Simulation summary

Task: estimate the LDA result for Pb2MgH6 (space group #139).
Answer: calculated energy band gap 0.00 eV

Q: What does HSE06@PBE give for ordered Mg0.75Zn0.25O (space group #156)?
A: The calculated energy band gap is 4.05 eV.

Task: estimate the MS2 result for hexagonal yttrium oxide (space group #164).
Answer: calculated energy band gap 4.49 eV
Experiment gives Y2O3 (cubic, Ia-3) a band gap of 5.6 eV.

Q: What does PBE give for L12 Pt3Pb (on the lattice of Pt3Sn)?
A: The calculated energy band gap is 0.00 eV.

Q: What does HSE06 give for a free-standing 2D crystal of Sb2Se2Te?
A: The calculated energy band gap is 1.05 eV.

Q: What does optB88-vdW give for chalcopyrite zinc germanium phosphide (space group #122)?
A: The calculated energy band gap is 1.01 eV.
When it is measured, the band gap is 2.0 eV (single crystal, absorption edge and electroreflectance).

Q: What does PBE give for Sr6SnPbO2 (space group #139)?
A: The calculated energy band gap is 0.00 eV.

Q: What does HSEsol give for rhombohedral GeSe (space group R3m)?
A: The calculated energy band gap is 0.63 eV.
Experimentally, GeSe (orthorhombic, Pnma) has a band gap of 1.16 eV.

Task: estimate the PBE0@PBE result for ordered Ga0.2Al0.8P (space group #44) (+1% uniaxial strain along [010]).
Answer: calculated energy band gap 2.84 eV

Task: estimate the optB86b-vdW result for 4H-tin disulfide.
Answer: calculated energy band gap 1.23 eV
Measurements on it find a band gap of 2.22 eV (4-layer polytype, optical absorption).

Task: estimate the LDA result for cassiterite (tin dioxide).
Answer: calculated energy band gap 0.82 eV
As measured, it has a band gap of 3.6 eV (n-type).

Task: estimate the revPBE result for ordered GaP0.5As0.5 (space group #160) (on the lattice of In2PAs).
Answer: calculated energy band gap 0.00 eV
Experimentally, unstrained GaP0.5As0.5 (alloy, F-43m) has a band gap of 2.0 eV (300 K).

Task: estimate the HSE06@PBE result for LaYGa2O6 (space group #123).
Answer: calculated energy band gap 4.74 eV

Q: What does PBEsol give for Cd4SSeTe2 (space group #156) (+1% uniaxial strain along [0001]) (remark: doubtful: the gap is so narrow that the bands may be crossed or inverted)?
A: The calculated energy band gap is 0.03 eV.

Q: What does PBE0@PBE give for minrecordite (CaZnC2O6)?
A: The calculated energy band gap is 7.02 eV.

Task: estimate the rSCAN result for NaPdCdGa2 (space group #129).
Answer: calculated energy band gap 0.00 eV

Q: What does PBE0 give for TlInClBr (space group #99) (+2% uniaxial strain along [001], other dimensions held)?
A: The calculated energy band gap is 3.17 eV.

Q: What does GW (G0W0 from PBE) give for 2H-zinc selenide?
A: The calculated energy band gap is 2.65 eV.
When ZnSe (P63mc) is measured, the band gap is 2.8 eV (wurtzite, 300 K, direct).

Task: estimate the HSE06@PBE result for AlB7N8 (space group #187).
Answer: calculated energy band gap 4.15 eV

Task: estimate the HSE06+D3(BJ) result for a free-standing 2D crystal of CuTe2Cl (+2.4% biaxial strain in its plane).
Answer: calculated energy band gap 1.99 eV

Task: estimate the LDA result for LiAlO2 (space group I41/amd).
Answer: calculated energy band gap 6.00 eV

Task: estimate the PBEsol result for Ti2CN (space group #123) (+0.8% uniaxial strain along [100]).
Answer: calculated energy band gap 0.00 eV

Task: estimate the PBE0 result for anatase-type zirconia (space group #141).
Answer: calculated energy band gap 6.40 eV
Experiment gives ZrO2 (phase not stated) a band gap of 5.8 eV.

Q: What does AM05 give for ScBi2AlO6 (space group #146)?
A: The calculated energy band gap is 2.89 eV.

Q: What does PBE give for Nb4CoP (space group #124)?
A: The calculated energy band gap is 0.00 eV.

Q: What does HSEsol give for Ba2ZrTiO6 (space group #123) (+2% uniaxial strain along [110])?
A: The calculated energy band gap is 3.01 eV.
Measurements on unstrained Ba2ZrTiO6 (alloy, Pm-3m) find a band gap of 3.3 eV (diffuse reflectance).

Task: estimate the PBE result for ordered Ge0.5Si0.5O2 (space group #65) (-0.75% biaxial strain in the (001) plane).
Answer: calculated energy band gap 2.69 eV

Q: What does LDA give for ZrPCl (space group #115) (at 1 GPa)?
A: The calculated energy band gap is 0.30 eV.

Task: estimate the LDA result for MoWTi2O8 (space group #8).
Answer: calculated energy band gap 0.00 eV

Q: What does r2SCAN give for Zn4Ta2O9 (space group #165)?
A: The calculated energy band gap is 3.52 eV.

Task: estimate the r2SCAN+rVV10 result for SnGe7S8 (space group Cm) (on the lattice of SnGe7Se8).
Answer: calculated energy band gap 1.55 eV

Q: What does GW (G0W0 from PBE) give for ScNbO4 (space group P-4m2) (at 8 GPa)?
A: The calculated energy band gap is 2.99 eV.
As measured, ScNbO4 (monoclinic wolframite-type, P2/c) at ambient pressure has a band gap of 4.8 eV (powder, UV-vis diffuse reflectance).